Simulation summary

Q: What does WC give for ordered Sr1.5Ca0.5Cu in P4/mmm?
A: The ΔE_f is 0.05 eV per atom.

Task: estimate the r²SCAN+D3(BJ) result for BaSrBi2B2S8 in Cm (remark: doubtful: it includes the strain energy of another functional's geometry).
Answer: mixing energy relative to BaBiBS4 and SrBiBS4 in the C2/m structure 1.470 meV/atom

Q: What does HSE06+D3(BJ) give for PtSnZrS6 in P3m1?
A: The softest optical mode frequency at q = 0 (negative if unstable) is 31.19 cm^-1.

Task: estimate the B1WC result for ScOF in F-43m.
Answer: volume 10.5 Å³ per atom
Experimentally, ScOF (P21/c) has a volume of 11.46 Å³/atom (diffraction).

Task: estimate the r²SCAN result for Ti4AuSnC2 in P-6m2 (on the lattice of V4AuSnC2).
Answer: phonon-limited basal-plane resistivity at room temperature 33.67 μΩ cm, e-ph resistivity at room temperature (I ∥ c) 59.05 μΩ cm and 300 K electron mean free path 4.901 nm

Q: What does r²SCAN+D4 give for rock salt ZnO (-1% uniaxial deformation along [111]) (remark: without LO-TO splitting)?
A: The top zone-centre optical mode is 252 cm^-1.
As measured, unstrained ZnO (P63mc) has a highest zone-centre phonon of 551.7 cm⁻¹ (single crystal, 10 K, inelastic neutron scattering).

Q: What does r²SCAN give for In3P2As in P-3m1?
A: The volume is 21.5 Å³ per atom.

Q: What does r²SCAN+D4 give for CaLi2OS in P4/mmm?
A: The ΔE_f is -2.17 eV per atom.